| Formula | Space group | Case | Functional | Remark | Result | expt. |
|---|---|---|---|---|---|---|
| rhombohedral Li2TaVO6 | #148 | - | GGA-PBE | - | calculated E_g (direct) 1.559 eV | - |
| LiLaCdSb2 | Pmmm | - | PET-OMat-S (machine-learned potential) | - | atomic volume 26.6 Å3/atom | - |
| tetragonal WAs | #109 | on the lattice of TaAs | GGA-PBEsol | - | ⟨d_NN⟩ 2.603 angstrom; W-site bond length averaged over the 6 nearest neighbours 2.604 angstrom | - |
| rock-salt PbTe | #225 | - | GW (G0W0 from PBEsol) | - | calculated E_g (direct) 0.973 eV | smallest direct gap = 0.32 eV (rocksalt, 300 K, direct) |
| tetragonal BaSrHfZrO6 | #84 | - | GGA-PBEsol | - | atomic volume 14.1 Å3/atom | - |
| orthorhombic CdMnZnS3 | #44 | +0.75% biaxial strain in the (001) plane | GGA-PBEsol | - | net spin moment 0.00 μB/atom | - |
| rhombohedral K4PbCSe | #160 | - | PET-OMat-S+D3(BJ) (machine-learned potential) | - | elastic stiffness coefficient c11 18.92 GPa; elastic stiffness coefficient c12 12.47 GPa; elastic stiffness coefficient c13 4.23 GPa; elastic stiffness coefficient c33 15.96 GPa; elastic stiffness coefficient c44 -7.96 GPa | - |
| GeSc2Te4 | - | ultrathin sheet | r²SCAN | doubtful | vacuum work function 4.97 eV | - |
| hexagonal LiS | #194 | - | GGA-PBEsol | - | hole conductivity effective mass (directional harmonic mean) 0.786 mₑ | - |
| monoclinic CoPtNi6Si8 | #6 | at 2.5 GPa | GGA-PBEsol | - | atomic volume 12.0 Å3/atom | - |
| tetragonal CaMnSe2 | #141 | - | BLYP | - | net spin moment 0.00 μB/atom | - |
| Cu2Zn3O5 | Imm2 | - | SevenNet-l3i5 (machine-learned potential) | - | atomic volume 12.2 Å3/atom | - |
| CsAuTe | Pmma | - | mBJ | - | calculated E_g (direct) 1.929 eV | - |
| orthorhombic AuNi2Sn | #40 | - | GGA-PBEsol | - | DOS within ~0.2 eV of E_F 0.652 states/eV per atom | - |
| monoclinic KCuH2Te2 | #6 | on the lattice of KNaH2Te2 | r2SCANh | - | calculated E_g (direct) 1.951 eV | - |
| monoclinic Sn4S7Se | #8 | +3% biaxial strain in the (100) plane, other dimensions held | PBE+D3(BJ) | doubtful | m_e* 0.41 mₑ | - |
| orthorhombic HfWO5 | #31 | at 10 GPa | PBE0@PBE | - | calculated E_g (direct) 3.136 eV | - |
| CoS | P4/nmm | - | PBE+D3(BJ) | - | E_form -0.50 eV atom⁻¹ | CoS (phase not stated): formation enthalpy = -80.75 kJ/mol, or -0.4185 eV/atom (precipitated) |
| Pb3ZrTi2O9 | P4mm | -1.2% biaxial strain in the (100) plane | GGA-PBE | - | strain energy per atom 1.470 meV per atom; mean in-plane normal stress in the tension-positive convention -1.407 GPa | - |
| In2SeS | P-6m2 | - | r2SCAN+D3(BJ) | - | calculated band-gap energy 0.82 eV | - |
| LiCH3O3 | Pna21 | -1.5% biaxial strain in the (001) plane | HSE06@PBE | - | calculated band-gap energy 7.19 eV | - |
| CrPO4 | - | ultrathin sheet | GGA-PBE | - | ionisation energy 7.13 eV | - |
| tetragonal AgCoAl | #107 | - | GGA-PBE | - | DOS within ~0.2 eV of E_F 0.474 states/eV per atom | - |
| h-BN | - | +1.6% uniaxial strain along [11-20] | HSE06@PBE | - | calculated E_g (direct) 4.752 eV | BN (hexagonal (h-BN), P63/mmc): smallest direct gap = 6.45 eV (film, doped, 300 K, photocurrent excitation spectroscopy) |
| hexagonal Li3Bi | #194 | -2.4% uniaxial strain along [0001], other dimensions held | GLLB-SC | - | m_e* 0.29 mₑ | - |
| monoclinic Te | #12 | - | WC | doubtful: it relaxed to a cell whose proportions differ from the given one's by over 8% | atomic volume 31.8 Å3/atom | Te (P3221): volume = 33.77 Å³/atom (diffraction) |
| BaTiO3 | Amm2 | - | GW (G0W0 from LDA) | - | calculated E_g (direct) 4.167 eV | BaTiO3 (P4mm): smallest direct gap = 3.05 eV (298 K, optical absorption) |
| rhombohedral InBSb2 | #160 | - | DFT-LDA | - | atomic volume 25.0 Å3/atom | - |
| tetragonal HfSnSi2O8 | #119 | -0.5% biaxial strain in the (001) plane | GGA-PBEsol | - | unit-cell edge length a 6.508 angstrom; c lattice constant 6.034 angstrom; density ρ 6.255 g/cm3; ⟨d_NN⟩ 1.710 angstrom; min. Hf–1NN distance 2.080 angstrom; longest center-to-vertex distance in the Hf coordination polyhedron 2.247 angstrom | - |
| rhombohedral CaFe2Al2O7 | #167 | - | PBE+U | - | unit-cell edge length a 5.436 angstrom; c lattice constant 47.22 angstrom | - |
| LaNiSi | I41md | -4.5% biaxial strain in the (001) plane, other dimensions held | r²SCAN | - | ⟨d_NN⟩ 2.555 angstrom; min. Si–1NN distance 2.309 angstrom; longest center-to-vertex distance in the Si coordination polyhedron 2.333 angstrom | - |
| MgInAlO4 | R3m | +2% uniaxial strain along [1-100] | MACE-MPA-0 (machine-learned potential) | - | atomic volume 11.6 Å3/atom | - |